Calculated properties

B1 magnesium sulfide was studied in PET-OMAD-S (machine-learned potential) (remark: without LO-TO splitting), where its highest zone-center phonon equals 250 cm-1. In experiments on MgS (Fm-3m), the highest zone-centre phonon is 240 cm⁻¹ (infrared spectroscopy).

Within rVV10, MgAu2F8 (space group No. 12) (remark: without LO-TO splitting) is found to have a highest zone-center phonon of 574 cm-1.

ZrAgAl (space group No. 187) (ε_[0001] = -1.5%, uniaxial) was studied in BLYP (remark: without LO-TO splitting), where its highest zone-center phonon equals 275 cm-1.

Pd5Ge (space group No. 12) was studied in HSE06 hybrid DFT (remark: without LO-TO splitting), where its highest zone-center phonon equals 248 cm-1.

SrHfO3 (space group Cmcm) (+2% biaxial strain in the (001) plane) was studied in r2SCAN meta-GGA (remark: without LO-TO splitting), where its highest zone-center phonon equals 806 cm-1.

barium titanium sulfide (space group No. 65) was studied in DFT (PBEsol) (remark: without LO-TO splitting), where its highest zone-center phonon equals 356 cm-1. Experimentally, BaTiS3 (hexagonal room-temperature phase, P63cm) has a highest zone-centre phonon of 385 cm⁻¹ (300 K, polarized Raman).

C40 CrSi2 (space group P6222) was studied in r2SCAN meta-GGA (remark: without LO-TO splitting), where its highest zone-center phonon equals 491 cm-1. When it is measured, the highest zone-centre phonon is 456 cm⁻¹ (the highest Raman-active mode, at 295 K, by Raman spectroscopy, on a single crystal).

Within MACE-MPA-0 (machine-learned potential), BiAlO2S (space group No. 99) (remark: without LO-TO splitting) is found to have a highest zone-center phonon of 518 cm-1.

CsLiMnTe2 (space group No. 119) (+1.6% (001) biaxial strain, out-of-plane dimension fixed) was studied in r2SCAN meta-GGA (remark: not the ground state; without LO-TO splitting), where its highest zone-center phonon equals 301 cm-1.

Within HSE12s, SrMgZnSi2 (space group I-4m2) (remark: without LO-TO splitting) is found to have a highest zone-center phonon of 407 cm-1.

HfZr2Rh (space group No. 123) was studied in HISS (remark: without LO-TO splitting), where its highest zone-center phonon equals 204 cm-1.

Within rev-vdW-DF2, As4Se3 (space group R-3m) (at 3 GPa) (remark: without LO-TO splitting) is found to have a highest zone-center phonon of 262 cm-1.

Within r2SCAN meta-GGA, LiCu3 (space group No. 221) (remark: without LO-TO splitting) is found to have a highest zone-center phonon of 430 cm-1.

Within r2SCAN+rVV10, hafnium diselenide (space group No. 186) (remark: without LO-TO splitting) is found to have a highest zone-center phonon of 232 cm-1.

Within GFN1-xTB (tight binding), Al2InP3 (space group P6322) (-1.2% biaxial strain in the (10-10) plane) (remark: without LO-TO splitting) is found to have a highest zone-center phonon of 309 cm-1.

Within DFT (PBEsol), CsCuC2 (space group No. 123) (remark: without LO-TO splitting) is found to have a highest zone-center phonon of 1953 cm-1. When CsCuC2 (P42/mmc) is measured, the highest zone-centre phonon is 1945 cm⁻¹ (powder, Raman).

Within DFT (PBEsol), Hg3CdTe4 (space group P-43m) (remark: without LO-TO splitting) is found to have a highest zone-center phonon of 144 cm-1.

Within PET-OMat-S (machine-learned potential), V3IrRh2 (space group No. 12) (remark: without LO-TO splitting) is found to have a highest zone-center phonon of 231 cm-1.

Within r2SCAN meta-GGA, SrTa2S5O (space group No. 8) (ε_[001] = +1%, uniaxial) (remark: without LO-TO splitting) is found to have a highest zone-center phonon of 554 cm-1.

Within DFT (PBEsol), SrCd2O3 (space group No. 164) (remark: without LO-TO splitting) is found to have a highest zone-center phonon of 445 cm-1.

HfPd5 (space group No. 65) (lattice fixed to that of TiPd5) was studied in MACE-MPA-0 (machine-learned potential) (remark: without LO-TO splitting), where its highest zone-center phonon equals 212 cm-1.

Within r2SCAN meta-GGA, MgLu2SiO6 (space group R-3) (remark: without LO-TO splitting) is found to have a highest zone-center phonon of 782 cm-1.

Al3NPAs (space group No. 156) (biaxial ε∥ = +0.5%, (11-20) plane) was studied in DFT (PBEsol) (remark: without LO-TO splitting), where its highest zone-center phonon equals 658 cm-1.

CoAsTe (space group No. 31) was studied in DFT (PBEsol) (remark: without LO-TO splitting), where its highest zone-center phonon equals 284 cm-1.

Within DFT (PBEsol), niobium gallium carbide MAX phase (biaxial ε∥ = +1.5%, (0001) plane) (remark: without LO-TO splitting) is found to have a highest zone-center phonon of 641 cm-1.

iron disilicide (space group No. 225) (biaxial ε∥ = +1%, (111) plane) was studied in DFT-LDA (remark: without LO-TO splitting), where its highest zone-center phonon equals 326 cm-1.

Within r2SCAN meta-GGA, Mg5S4Te (space group I-4m2) (+2% biaxial strain in the (001) plane) (remark: without LO-TO splitting) is found to have a highest zone-center phonon of 375 cm-1.

Within r2SCAN meta-GGA, In2Sb (space group No. 194) (lattice fixed to that of In2Bi) (remark: without LO-TO splitting) is found to have a highest zone-center phonon of 97 cm-1.

La4Se3SAt4 (space group No. 8) was studied in r2SCAN+D3(BJ) (remark: without LO-TO splitting), where its highest zone-center phonon equals 240 cm-1.

Ni2AgGa (space group No. 139) was studied in HSE06 hybrid DFT (remark: without LO-TO splitting), where its highest zone-center phonon equals 244 cm-1.

Within rVV10, GeSc2SeTe3 (space group R3m) (remark: without LO-TO splitting) is found to have a highest zone-center phonon of 242 cm-1.

Within EAM (force field), Ta4Mo (space group No. 166) (remark: without LO-TO splitting) is found to have a highest zone-center phonon of 186 cm-1.